DFT results

Within DFT (PBEsol), GeHfO3 (R3m) is found to have a theoretical smallest direct gap of 3.607 eV.
Within PBEsol+SOC, RbCsSc2Se4 (P-6m2) is found to have a theoretical smallest direct gap of 1.815 eV.
Within r2SCAN+D3(BJ)-ATM, FrRb2TaO4 (I-42m) (+1% (001) biaxial strain) is found to have a theoretical smallest direct gap of 3.978 eV.
Ga5P3As2 (Imm2) (at the lattice parameters of Al5P3As2) was studied in WC, where its theoretical smallest direct gap equals 1.209 eV. Measurements on GaP0.6As0.4 (alloy, F-43m) find a smallest direct gap of 2.16 eV (polycrystal, 1e+17 carriers per cm³, 300 K, electroreflectance).
InGaAl2O6 (R-3) was studied in HSE06 hybrid DFT, where its theoretical smallest direct gap equals 5.237 eV.
AgInAt4 (I-4) (-1.6% (001) biaxial strain) was studied in r2SCAN+D4, where its theoretical smallest direct gap equals 1.618 eV.
Within HSE06 hybrid DFT, lithium niobite (LiNbO2) (+2% biaxial (10-10) strain at constant perpendicular cell length) is found to have a theoretical smallest direct gap of 2.262 eV, a total energy per atom referenced to zero strain of 8.994 meV per atom and a mean in-plane stress σ_∥ (positive = tensile) of 7.305 GPa.
h-BN (P63/mmc) (+1% uniaxial strain along [11-20], other dimensions held) was studied in HSE06 hybrid DFT, where its theoretical smallest direct gap equals 5.907 eV. Experiment gives BN (hexagonal layered, P63/mmc) a smallest direct gap of 6.36 eV (film, 300 K, photocurrent excitation spectroscopy).
InAl4P3As2 (I-4m2) (at the lattice parameters of InGa4P3As2) was studied in DFT (PBEsol), where its theoretical smallest direct gap equals 1.122 eV.
SnSeS4 (P2/m) (under 4 GPa) was studied in HSE06 hybrid DFT, where its theoretical smallest direct gap equals 2.080 eV.
Within HSE06 hybrid DFT, titanium orthosilicate (TiSiO4) (I4_1/a) is found to have a theoretical smallest direct gap of 4.223 eV.
Within GLLB-SC, GeSi2 (I41/amd) (+1.6% biaxial strain in the (001) plane) is found to have a theoretical smallest direct gap of 0.507 eV.